Calculated properties

When CuS (P63/mmc) is measured, the plasma energy is 4.02 eV (nanostructure, Drude fit). At the GGA-PBEsol level, CuS in Cm shows an intrinsic (phonon-limited) resistivity along the easy transport direction at 300 K of 17.43 micro-ohm cm, an electrical resistivity anisotropy ratio (max/min) of 12.08, a ρph(77 K) from Ziman's resistivity formula of 4.88 micro-ohm cm, a phonon-limited TCR at 300 K of 0.36 % per K, a τ_Drude(300 K) of 15.7 fs and a Drude plasma frequency ωp from PBEsol of 3.44 eV. In the lab, NbN (Fm-3m) shows a plasma energy of 7.17 eV (film, 295 K, Drude-Lorentz fit to published optical spectra). At the GGA-PBEsol level, hexagonal epsilon-NbN shows an intrinsic (phonon-limited) resistivity along the easy transport direction at 300 K of 16.73 micro-ohm cm, an electrical resistivity anisotropy ratio (max/min) of 1.06, a ρph(77 K) from Ziman's resistivity formula of 1.08 micro-ohm cm, a phonon-limited TCR at 300 K of 0.49 % per K, a τ_Drude(300 K) of 38.1 fs and a Drude plasma frequency ωp from PBEsol of 2.74 eV. According to GGA-PBEsol, AcLaI2 in P-3m1 has an intrinsic (phonon-limited) resistivity along the easy transport direction at 300 K of 18.11 micro-ohm cm, an electrical resistivity anisotropy ratio (max/min) of 6.47 and an electrical resistivity of a square nanowire 8 nm wide at 300 K of 37.4 micro-ohm cm. At the GGA-PBEsol level, ZrOsP in P-62m shows an intrinsic (phonon-limited) resistivity along the easy transport direction at 300 K of 76.37 micro-ohm cm, an electrical resistivity anisotropy ratio (max/min) of 5.75, a ρph(77 K) from Ziman's resistivity formula of 32.77 micro-ohm cm, a phonon-limited TCR at 300 K of 0.36 % per K, a τ_Drude(300 K) of 2.9 fs and a Drude plasma frequency ωp from PBEsol of 3.14 eV. According to GGA-PBEsol, AuCo3N in Pm-3m has an intrinsic (phonon-limited) resistivity along the easy transport direction at 300 K of 19.63 micro-ohm cm, a mean spin polarization of the phonon-limited electrical conductivity of 27 %, a magnitude of the mean spin polarization P of the phonon-limited conductivity of 27 % and a maximum spin polarization of the phonon-limited current over all directions of 27 %. According to GGA-PBEsol, Rh2YbP2 in I4/mmm has an intrinsic (phonon-limited) resistivity along the easy transport direction at 300 K of 11.44 micro-ohm cm, an electrical resistivity anisotropy ratio (max/min) of 2.65 and an electrical resistivity of a square nanowire 8 nm wide at 300 K of 21.3 micro-ohm cm. According to r²SCAN, Ti6CO2 in P-31m has an intrinsic (phonon-limited) resistivity along the easy transport direction at 300 K of 116.16 micro-ohm cm. According to GGA-PBEsol, MoNb in Pm-3m has an intrinsic (phonon-limited) resistivity along the easy transport direction at 300 K of 4.16 micro-ohm cm, an electrical resistivity anisotropy ratio (max/min) of 1.00 and an electrical resistivity of a square nanowire 8 nm wide at 300 K of 12.5 micro-ohm cm. At the GGA-PBEsol level, Rh5Tc in P4/mmm shows an intrinsic (phonon-limited) resistivity along the easy transport direction at 300 K of 8.14 micro-ohm cm, an electrical resistivity anisotropy ratio (max/min) of 1.96, a ρph(77 K) from Ziman's resistivity formula of 1.40 micro-ohm cm, a phonon-limited TCR at 300 K of 0.366 % per K, a τ_Drude(300 K) of 9.3 fs and a Drude plasma frequency ωp from PBEsol of 7.35 eV. According to r²SCAN, NbW in Cmmm has an intrinsic (phonon-limited) resistivity along the easy transport direction at 300 K of 9.19 micro-ohm cm, an electrical resistivity anisotropy ratio (max/min) of 1.84, a Ziman resistivity ρe-ph at T = 77 K (r²SCAN) of 1.58 micro-ohm cm, a temperature coefficient of the phonon-limited resistivity at 300 K in r2SCAN of 0.37 % per K, a r2SCAN Drude scattering time τ at 300 K of 9.4 fs and a plasma energy ħω_p (r2SCAN) of 6.79 eV. At the GGA-PBEsol level, ordered Mg0.5Cd0.5Pd in P4/mmm shows an intrinsic (phonon-limited) resistivity along the easy transport direction at 300 K of 2.78 micro-ohm cm, an electrical resistivity anisotropy ratio (max/min) of 1.67, a ρph(77 K) from Ziman's resistivity formula of 0.72 micro-ohm cm, a phonon-limited TCR at 300 K of 0.35 % per K, a τ_Drude(300 K) of 28.0 fs and a Drude plasma frequency ωp from PBEsol of 6.79 eV. According to GGA-PBEsol, NiTh2C2 in I4/mmm has an intrinsic (phonon-limited) resistivity along the easy transport direction at 300 K of 21.29 micro-ohm cm, an electrical resistivity anisotropy ratio (max/min) of 1.52, a ρph(77 K) from Ziman's resistivity formula of 2.78 micro-ohm cm, a phonon-limited TCR at 300 K of 0.44 % per K, a τ_Drude(300 K) of 25.5 fs and a Drude plasma frequency ωp from PBEsol of 2.64 eV.